Calculated properties

| compound | space group | system | method | atomic volume [A^3/atom] | experiment |
|---|---|---|---|---|---|
| CdHg2Te3 | C2 | [100] axis strained uniaxially by +3% | r2SCAN | 33 | - |
| Ti4GeSi | P-6m2 | - | MACE-MPA-0 (machine-learned potential) | 16 | - |
| O3-NaScO2 | - | (0001) biaxial strain, ε = +3% | rev-vdW-DF2 | 12 | unstrained NaScO2 (R-3m): volume 11.77 Å³/atom (diffraction) |
| AuCdSn8 | C222 | - | PBE | 28 | - |